DFT results

Compound & Space group & Case & Functional & Result & measured \\
\hline
HfGaSb & I4/mmm, No. 139 & - & r²SCAN & electronic density of states at the Fermi level N(E$_F$) 0.643 per eV per atom & - \\
rock-salt LuTe(100) slab & - & - & GGA-PBE & vacuum work function 3.30 eV & - \\
BaTi$_2$Al$_{20}$ & Fd$\bar{3}$m, No. 227 & - & r²SCAN & ρ$_{calc}$ 3.20 g/cm^3; energy above the convex hull of competing phases 39 meV per atom; atomization energy per atom 3.79 eV per atom; electronic density of states at the Fermi level N(E$_F$) 0.29 per eV per atom & - \\
Mn$_4$Al$_5$Bi & P4/nmm, No. 129 & - & r²SCAN & maximum local moment m$_{max}$ 3.18 μB; magnetic polarization J 0.00 T; magnitude of the spin polarisation P at the Fermi energy 0.0 %; min(E$_{non}$-FM) − E$_{FM}$ -34.8 meV per magnetic atom & - \\
MgO & P6$_3$/mmc, No. 194 & - & r²SCAN & ρ$_{calc}$ 3.56 g/cm^3; atomization energy per atom 5.16 eV per atom & MgO (Fm-3m): cohesive energy 238.9 kcal/mol (enthalpy of atomisation at 298 K); MgO (periclase, Fm-3m): density 3.6 g/cm³ (298 K) \\
defect chalcopyrite ZnGa$_2$Te$_4$(102) slab & - & against: TiO2 & band alignment in G0W0 (on r²SCAN's bands) & E$_v$(rutile TiO$_2$) − E$_v$ at the G0W0 level -1.94 eV; minimum band offset relative to rutile TiO$_2$ (G0W0) -1.94 eV & - \\
ordered NbO$_2$Br$_{0.5}$Cl$_{0.5}$ & Pmn2$_1$, No. 31 & - & HSE & calculated direct band gap 2.80 eV & - \\
La$_2$PdAu & Pmma, No. 51 & - & r²SCAN & net magnetization 0.00 Bohr magnetons per atom & - \\
PtAg2 & P-3m1 & (01-12) surface & r²SCAN & surface energy γ 1.26 J m-2 & - \\
MgNiSb$_2$F$_{16}$ & P$\bar{1}$, No. 2 & - & HSE & calculated direct band gap 3.15 eV & - \\
TiTc$_4$OsN$_2$(10$\bar{1}$3) slab & P$\bar{6}$m2, No. 187 & - & r²SCAN & surface energy γ 2.99 J m-2 & - \\
Sc$_3$Sn$_7$ & Cmmm, No. 65 & - & r²SCAN & ρ$_{calc}$ 6.76 g/cm^3; energy above the convex hull of competing phases 43 meV per atom; atomization energy per atom 3.87 eV per atom; electronic density of states at the Fermi level N(E$_F$) 0.36 per eV per atom & - \\
NaAlF$_4$ & Cmcm, No. 63 & - & r²SCAN+rVV10 & atomic volume 11.7 Å³/atom & volume 11.84 Å³/atom (diffraction) \\
monoclinic Cu$_2$SiS$_3$ & Cc, No. 9 & - & r²SCAN & net magnetization 0.00 Bohr magnetons per atom & - \\
C11b Zr$_2$Pd & - & - & r²SCAN+rVV10 & net magnetization 0.00 Bohr magnetons per atom & - \\
trigonal K$_{1.5}$Na$_{0.5}$CrO$_4$ & - & - & r²SCAN & electronic dielectric permittivity ε$_{el}$ (r2SCAN meta-GGA) 2.71 & - \\
LuB & Cmcm & - & GGA-PBE & formation enthalpy -0.41 eV per atom & - \\
Tb2W2Si2C & C2/m & - & GGA-PBEsol & ρ$_{calc}$ 10.35 g/cm^3; electronic density of states at the Fermi level N(E$_F$) 0.27 per eV per atom & - \\
Na-doped SnSe (10^19.6 cm⁻³) grown at 550 °C with an anion share of 1 & - & - & HSE (33% exact exchange) defect energies in mass action & log10 of the hole concentration in cm⁻³ 19.63; log10(compensating charge concentration [cm^-3]) 15.81; chemical potential excess over saturation -0.0525 eV & - \\
PdNb$_2$Se$_6$ & C2/m, No. 12 & neutral vacancy on the Se sublattice (V$_{\mathrm{Se}}$) & r²SCAN+rVV10 & total magnetic moment change ΔM upon vacancy formation 0.00 μB & - \\
AgGaTeS & Pmm2 & - & r²SCAN+rVV10 & formation enthalpy -0.38 eV per atom & - \\
high-temperature clinoenstatite (MgSiO$_3$) & C2/c, No. 15 & - & r²SCAN & formation enthalpy -3.06 eV per atom & MgSiO3 (phase not stated): formation enthalpy -370.2 kcal/mol (298 K) \\
Cd2P3Cl & C2/c & - & HSE & calculated bandgap 1.91 eV & band gap 1.87 eV (powder) \\
SrZnO2 & Pnma & (102) surface & r²SCAN+rVV10 & surface energy γ 1.35 J m-2 & - \\